First-principles data

| Compound | Symmetry | System | measured | Theory | Remark | Mean atomic volume [Å^3/atom] |
|---|---|---|---|---|---|---|
| iridium nickel silicide (IrNiSi) | P4/nmm, no. 129 | at a pressure of 3 GPa | - | BEEF-vdW | - | 12 |
| MoAg | Pmma | - | - | GGA-PBEsol | - | 16 |
| magnesium zinc oxide (MgZnO₂) | Pmmn, no. 59 | - | - | BEEF-vdW | - | 10 |
| intermetallic V₁₀Ru | C2/m, no. 12 | (001) in-plane biaxial strain of +1% | - | HSE | - | 13 |
| intermetallic MgTi₃Pt₄ | R3̄m, no. 166 | - | - | GGA-PBEsol | - | 16 |
| C5FeO5 | C2/c | at 6 GPa | C5FeO5 (C2/c) at ambient pressure: volume = 16.01 Å³/atom (diffraction) | MACE-MPA-0+D3(BJ) (machine-learned potential) | doubtful: it relaxed to a cell whose proportions differ from the given one's by over 8% | 12 |
| MgBe3Se4 | P-43m | +3% biaxial strain in the (001) plane | - | HSE | - | 20 |
| AgLi₂AsSeS₃ | Cm, no. 8 | (100) in-plane biaxial strain of -1.2% | - | GGA-PBEsol | - | 21 |
| intermetallic Ti₄ZnRh | P4/nmm, no. 129 | at a pressure of 4 GPa | - | r²SCAN | - | 15 |
| Ga₃ZnMg₂Sr₂Si₄ | Cm, no. 8 | - | - | GGA-PBEsol | - | 20 |
| RuO2 | P42/mnm | - | volume = 10.46 Å³/atom (diffraction) | GGA-PBEsol | - | 10 |
| intermetallic FeGaAl | I4mm, no. 107 | at a pressure of 6 GPa | - | PET-OMat-S (machine-learned potential) | - | 12 |
| rubidium lithium copper phosphide (RbLiCuP) | P2₁/m, no. 11 | - | - | PET-OMat-S (machine-learned potential) | - | 24 |
| ZrFeRh4 | F-43m | - | - | SevenNet-0 (machine-learned potential) | - | 16 |
| calcium arsenide (CaAs₄) | P2₁/c, no. 14 | - | - | r²SCAN | - | 27 |
| Zn₂OCl₂ | Fddd, no. 70 | - | - | GGA-PBEsol | - | 17 |
| tungsten gallium chloride (WGaCl₆) | F4̄3m, no. 216 | - | - | WC | - | 26 |
| LiCuSO4 | I-4 | - | - | PBEsol+D3(BJ) | - | 12 |
| α-cristobalite silicon(IV) oxide | - | - | volume = 14.35 Å³/atom (diffraction) | DFT-LDA | - | 12 |
| tantalum tin platinum sulfide (TaSn₂PtS₈) | P3m1, no. 156 | - | - | rev-vdW-DF2 | - | 21 |
| monoclinic fergusonite lutetium orthoniobate | - | uniaxial strain ∥ [010]: +1% | - | r²SCAN | - | 12 |
| ruthenium tungsten molybdenum oxide (RuWMoO₈) | Cm, no. 8 | - | - | MACE-MPA-0 (machine-learned potential) | - | 14 |
| fluorite-type PtAl2 | Fm-3m | - | volume = 17.20 Å³/atom (diffraction) | HSE | - | 17 |
| intermetallic Hf₄Ru₃Co | Pmmm, no. 47 | (001) in-plane biaxial strain of -0.5% | - | PET-OMat-S (machine-learned potential) | - | 17 |
| HfNi3 | Pmmn | - | - | GGA-PBEsol | - | 13 |
| molybdenum aluminum nitride (Mo₂AlN) | P6₃/mmc, no. 194 | (112̄0) in-plane biaxial strain of +2% | - | GGA-PBEsol | - | 13 |
| silver copper iodide (AgCu₂I₄) | P4̄2m, no. 111 | at a pressure of 1 GPa | - | MACE-MPA-0 (machine-learned potential) | - | 32 |
| lithium lead bromide (LiPbBr₃) | Pm3̄m, no. 221 | - | - | PET-MAD-S 1.6 (machine-learned potential) | - | 41 |
| RuAl2 | Fddd | +2.4% uniaxial strain along [010] | - | GGA-PBEsol | - | 14 |
| ZnS (zinc monosulfide) | P3m1, no. 156 | (112̄0) in-plane biaxial strain of -0.8% | unstrained ZnS (16-layer polytype, P63mc): volume = 19.78 Å³/atom (diffraction) | Stillinger-Weber (force field) | - | 20 |
| ruthenium germanide (RuGe₄) | P3₁21, no. 152 | - | - | BEEF-vdW | - | 18 |
| intermetallic Ti₅WCo₄ | P4/mmm, no. 123 | at a pressure of 2.5 GPa | - | PET-OMat-S (machine-learned potential) | - | 14 |